According to r²SCAN, Sr$_{5}$CaSSe$_{3}$Te$_{2}$ [Cm] (remark: doubtful) has an electron band mass of 0.38 m0. At the r²SCAN level, a neutral Zr vacancy (site 1 of 3) in HfZr5C5 [P-1] (33-atom cell, from the pure elements) shows a defect formation energy of 5.41 eV. According to BLYP, Ga substituting for Zn in YRuZn2 [I4/mmm] (1 in 16) has a DOS within ~0.4 eV of E$_{F}$ of 0.395 states/eV per atom. At the HSE06+D3(BJ) level, hexagonal gallium telluride shows a calculated largest gap near E$_{F}$ of 0.592 eV and a calculated gap between the highest occupied and lowest unoccupied levels of 0.592 eV. As measured, GaTe (P63/mmc) has a smallest direct gap of 1.45 eV (film, optical transmission). At the AM05 level, Ca$_{4}$CuGa [I422] shows a DOS within ~0.4 eV of E$_{F}$ of 0.886 states/eV per atom. At the WC level, Ti3Ru2Au [P4/mmm] shows a calculated band gap of 0.00 eV. According to r²SCAN, a neutral Si vacancy (site 2 of 6) in Si6CGe5 [Pm] (24-atom cell) has a displacement d$_{max}$ of the most displaced host atom of 0.502 Å. At the r²SCAN-L level, Zr$_{2}$Ti$_{3}$NbN$_{6}$ [P3m1] shows a DOS within ~0.4 eV of E$_{F}$ of 0.416 states/eV per atom. At the LDA level, dimagnesium carbide (Mg$_{2}$C) [Fm-3m] shows a calculated largest gap near E$_{F}$ of 0.764 eV and a calculated gap between the highest occupied and lowest unoccupied levels of 0.764 eV. At the vdW-DF-C09 level, the (11-20) face of VCo$_{2}$NiSi$_{5}$ [P3m1] (5.6 Å film) shows a calculated band gap of 0.00 eV. At the HSE06 level, the (100) face of Fe$_{8}$Pt [I4/mmm] (17.1 Å film) shows a DOS within ~0.2 eV of E$_{F}$ of 0.354 states/eV per atom, an electron spin polarization in an energy window around E$_{F}$ of -42.22 % and a max. atomic spin moment m$_{s}$ of 3.339 Bohr magnetons. At the PBEsol level, Zr incorporated on the vanadium sublattice (Zr$_{V}$) in Ti$_{2}$V$_{2}$GeSi [P4mm] (1 in 8) shows a DOS within ~0.4 eV of E$_{F}$ of 0.632 states/eV per atom. At the r²SCAN+D3(BJ)-ATM level, W substituting for Mg in karrooite (MgTi2O5) [Cmcm] (1 in 6) shows a total spin moment m$_{s}$ of the cell of 4 Bohr magnetons. According to v2-sregTM, the (110) face of TaVRuAl [F-43m] (4.4 Å film) has a net spin moment of 0.61 μB/atom. According to PBEsol, the (010) face of Ni$_{3}$Te$_{2}$Se$_{4}$ [C2/m] (5.5 Å film) has a DOS within ~0.2 eV of E$_{F}$ of 0.612 states/eV per atom. According to DD-r²SCANH, magnesium oxalate (MgC$_{2}$O$_{4}$) [P2$_{1}$/c] has a calculated largest gap near E$_{F}$ of 7.260 eV and a calculated gap between the highest occupied and lowest unoccupied levels of 7.260 eV.